| Compound | Space group | Case | Functional | Remark | Result | measured |
|---|---|---|---|---|---|---|
| Al2CrFe5 | I4/mmm, No. 139 | -2.4% uniaxial deformation along [001] | GGA-PBEsol | - | density of states N(E) averaged over approximately E_F ± 0.2 eV 0.866 states/eV per atom; spin polarisation near the Fermi level 40.31 %; largest local spin magnetic moment μ_spin 2.240 Bohr magnetons; spin-orbit-induced magnetic anisotropy energy (positive for an easy axis) -0.008 meV/atom; MAE per unit volume (positive for easy-axis anisotropy) -0.118 MJ/m³; local orbital moment on the most magnetic species 0.020 Bohr magnetons | - |
| BeMgO4Zn2 | I-42m, No. 121 | - | N12-SX | - | theoretical band gap E_g 4.1 eV | - |
| C14H8S6 | P21/c | at 1 GPa | HSE06+D3(BJ) | doubtful: the cell isn't fully relaxed | theoretical E_g^dir 1.934 eV; m_h* (harmonic average over directions) 1.864 m_0 | - |
| CSi3Sn6 | I-4m2, No. 119 | - | HSE06 | doubtful | density of states N(E) averaged over approximately E_F ± 0.2 eV 0.120 states/eV per atom | - |
| CGe7Si2 | R3m, No. 160 | at 6 gigapascals | r²SCAN | - | lattice parameter a 3.749 Å; c-axis lattice parameter 46.35 Å; density 5.091 g/cm3; mean nearest-neighbour distance 2.254 Å; minimum first-shell distance around Ge 1.983 Å; longest Ge–neighbour distance in the first coordination sphere 2.383 Å | - |
| C16H4Cl4N4 | P-1, No. 2 | at 2 gigapascals | DSH | - | theoretical band gap E_g 2.9 eV | - |
| C10H6Tl2F4N4 | C2/m, No. 12 | - | mBEEF | doubtful: it includes the strain energy of another functional's geometry | formation energy per atom -0.1 eV per atom | - |
| SrTa4O11 | P6322 | - | r²SCAN | - | atomic volume 13 A^3/atom | volume = 13.05 Å³/atom (295 K, diffraction) |